Q: What does r2SCAN give for a chalcopyrite ZnSnAs2(110) slab (I-42d, tetragonal)?
A: The valence band maximum below the vacuum level is 5.07 eV.

Q: What does r2SCAN give for a CsSmO2(0001) slab (P63/mmc, hexagonal) (remark: 4f levels left out)?
A: The valence band maximum below the vacuum level is 2.17 eV.

Q: What does r2SCAN give for the (0001) surface of CaIr2O6 (P-31m)?
A: The valence band maximum below the vacuum level is 5.89 eV.

Q: What does r2SCAN give for a β-CuSCN(11-20) slab (R3m, rhombohedral)?
A: The valence band maximum below the vacuum level is 5.05 eV.
Measurements on CuSCN (3-layer polytype, R3m) find an ionisation energy of 5.72 eV (film, nanostructure, synchrotron photoemission).

Task: estimate the r2SCAN result for a MgCrO4(110) slab (C2/m, monoclinic) (no spin).
Answer: valence band maximum below the vacuum level 7.20 eV

Q: What does r2SCAN give for a Ho2Sn2O7(110) slab (Fd-3m, cubic) (remark: 4f levels left out)?
A: The valence band maximum below the vacuum level is 4.38 eV.

Task: estimate the r2SCAN result for the (001) surface of Cu2MgSnTe4 (I-42m).
Answer: valence band maximum below the vacuum level 4.93 eV

Task: estimate the r2SCAN+U result for an Y3Fe4GaO12(110) slab (I-42d, tetragonal).
Answer: valence band maximum below the vacuum level 5.53 eV

Q: What does r2SCAN give for a triclinic CuWO4(001) slab (P-1, triclinic)?
A: The valence band maximum below the vacuum level is 6.93 eV.

Q: What does r2SCAN give for a NaTl3Se4(110) slab (P4/mcc, tetragonal)?
A: The valence band maximum below the vacuum level is 4.82 eV.

Q: What does r2SCAN give for a Sn3GeO8(001) slab (Immm, orthorhombic)?
A: The valence band maximum below the vacuum level is 7.75 eV.

Q: What does r2SCAN give for the (11-1) surface of CuAsO4 (C2/c)?
A: The valence band maximum below the vacuum level is 8.28 eV.

Task: estimate the r2SCAN result for the (101) surface of Al2CTe (I-42d).
Answer: valence band maximum below the vacuum level 4.68 eV

Q: What does r2SCAN+rVV10 give for a BaCu2SnS4(0001) slab (P3121, trigonal)?
A: The valence band maximum below the vacuum level is 3.47 eV.

Q: What does r2SCAN give for the (010) surface of MgZn3O4 (Pmc21)?
A: The valence band maximum below the vacuum level is 5.94 eV.

Q: What does r2SCAN give for an InP(110) slab?
A: The valence band maximum below the vacuum level is 5.40 eV.
Measurements on it find an ionisation energy of 5.69 eV ((110) face, photothreshold).

Q: What does r2SCAN+rVV10 give for the (0001) surface of TlHoTe2 (R-3m) (remark: 4f levels left out)?
A: The valence band maximum below the vacuum level is 3.83 eV.

Q: What does r2SCAN give for an YCu2O4(111) slab (C2/c, monoclinic)?
A: The valence band maximum below the vacuum level is 4.79 eV.

Q: What does r2SCAN give for a monoclinic Ga2S3(010) slab (Cc, monoclinic)?
A: The valence band maximum below the vacuum level is 6.16 eV.

Task: estimate the r2SCAN result for the (130) surface of BiMg2O2(PO4) (Cmcm, orthorhombic).
Answer: valence band maximum below the vacuum level 5.48 eV

Q: What does r2SCAN give for a Be2TeSe(102) slab (I-42d, tetragonal)?
A: The valence band maximum below the vacuum level is 5.83 eV.

Q: What does r2SCAN give for a wollastonite-type CaGeO3(10-1) slab?
A: The valence band maximum below the vacuum level is 5.97 eV.

Q: What does r2SCAN+rVV10 give for a ZnAlSbTe(11-20) slab (P3m1, trigonal)?
A: The valence band maximum below the vacuum level is 5.05 eV.

Task: estimate the r2SCAN+U result for a Mg2GeO4(100) slab (Fd-3m, cubic).
Answer: valence band maximum below the vacuum level 7.69 eV

Q: What does r2SCAN give for the (10-14) surface of CeTh3O8 (R-3m)?
A: The valence band maximum below the vacuum level is 6.18 eV.

Task: estimate the r2SCAN+rVV10 result for a CsSbTe2(10-14) slab (R-3m, rhombohedral).
Answer: valence band maximum below the vacuum level 4.12 eV

Q: What does r2SCAN give for an YPaO4(112) slab (I41/amd, tetragonal)?
A: The valence band maximum below the vacuum level is 6.60 eV.

Task: estimate the r2SCAN result for an Ag2TeO3(100) slab (P21/c, monoclinic).
Answer: valence band maximum below the vacuum level 5.16 eV

Task: estimate the r2SCAN result for a cotunnite HfO2(001) slab.
Answer: valence band maximum below the vacuum level 7.50 eV

Task: estimate the r2SCAN+U+rVV10 result for a Mg3FeO4(1-13) slab (C2/m, monoclinic).
Answer: valence band maximum below the vacuum level 3.63 eV

Task: estimate the r2SCAN result for the (001) surface of GdMoO4Cl (C2/m).
Answer: valence band maximum below the vacuum level 8.57 eV

Q: What does r2SCAN+rVV10 give for a NaMnCl4(10-1) slab (C2/c, monoclinic)?
A: The valence band maximum below the vacuum level is 7.80 eV.